Calculated properties

Compound	Symmetry	System	Method	Remark	Result	experiment
SrCdF4	P4/mmm	-	PW91	-	heat of formation -3.05 eV/atom	-
scandium orthoaluminate	R3m	-	DFT (PBEsol)	-	calculated minimum direct band gap 4.435 eV	-
Zn3S2Te	I-4m2	-4.5% biaxial strain in the (001) plane	DFT-LDA	-	atomic volume 20.4 Å3/atom	-
half-Heusler ScPtSb	-	-	DFT (PBE)	-	calculated bandgap energy 0.63 eV	-
Pb3SnTe4	P4/mmm	+1.2% biaxial strain in the (001) plane	PET-OMAD-S (machine-learned potential)	-	ΔE vs. the undeformed cell 3.373 meV/atom; average in-plane stress (tensile positive) 1.304 GPa	-
Ta2WMo2C5	P3m1	+1% biaxial strain parallel to (0001)	PET-OMAD-S (machine-learned potential)	-	atomic volume 10.8 Å3/atom	-
In2GaSe4	-	2D slab	DFT (PBEsol)	doubtful	WF 4.16 eV	-
Hf2ZrSe6	P-3m1	-1.2% biaxial strain parallel to (0001)	PET-OMat-S+D3(BJ) (machine-learned potential)	-	atomic volume 23.9 Å3/atom	-
RuNiGeSi	Pmn21	-3% uniaxial strain along [100]	DFT (PBEsol)	-	ΔE vs. the undeformed cell 7.322 meV/atom; axial stress under uniaxial loading (tensile positive) -5.777 GPa	-
HfTiC	R3m	+1% biaxial strain parallel to (0001)	DFT (PBE)	-	lattice parameter along the a axis 3.231 angstrom; unit cell dimension c 14.97 angstrom; density 8.773 g/cm3; average nearest-neighbor distance 2.186 angstrom; shortest Hf–neighbor distance in the first coordination shell 2.279 angstrom; longest center-to-vertex distance in the Hf coordination polyhedron 2.279 angstrom	-
TiSi3Ge4	P-43m	-	GW (G₀W₀@PBEsol)	-	calculated bandgap energy 0.53 eV	-
SnCdO2	P4mm	-	DFT-LDA	-	calculated minimum direct band gap 0.962 eV	-
Fe2Se3O9	P63/m	uniaxially strained by +3% along [0001], zero transverse strain	DFT (PBEsol)	not the ground state; doubtful	hole effective mass (harmonic mean over directions) 3.179 mₑ	-
FeNiBP	Pm	at 8 GPa	DFT (PBEsol)	-	atomic volume 9.2 Å3/atom	-
WMo3N4	P-3m1	-	DFT (PBEsol)	-	mean density of states in a window of roughly ±0.2 eV centred on E_F 0.361 states/eV per atom	-
Li4Co3OF8	Cm	-	WC	-	calculated bandgap energy 0.19 eV	-
Cd2HgS3	P3m1	-	DFT (PBE)	-	m_e* 0.05 mₑ	-
Hf2Ta3NbN6	P-6m2	-	SevenNet-l3i5 (machine-learned potential)	-	elastic tensor component C44 132.2 GPa; Poisson's ratio from the Hill-averaged bulk and shear moduli 0.296; longitudinal acoustic velocity (polycrystalline average) 5.989 km/s; transverse sound velocity v_t of the polycrystalline aggregate 3.225 km/s; Debye temperature Θ_D from the average sound velocity 480.2 K	-
NaBa3N	P63/mmc	-	DFT (PBEsol)	-	mean density of states in a window of roughly ±0.2 eV centred on E_F 0.774 states/eV per atom	-
titanium(IV) oxide	C2/c	-	DFT (PBE)	-	atomic volume 24.8 Å3/atom	TiO2 (P42/mnm): volume = 10.40 Å³/atom (diffraction)
YScAlN3	P3m1	-	r2SCAN meta-GGA	-	hole effective mass (harmonic mean over directions) 0.443 mₑ	-
Nb4S3Te5	Pm	-	vdW-DF-cx	-	mean density of states in a window of roughly ±0.4 eV centred on E_F 0.595 states/eV per atom	-
In2SSe2	P3m1	under 3 GPa	DFT-LDA	-	calculated bandgap energy 0.00 eV	-
caesium auride	Pm-3m	-	PET-OMAD-S (machine-learned potential)	without LO-TO splitting	highest-frequency Γ mode without LO–TO splitting 60 cm-1	-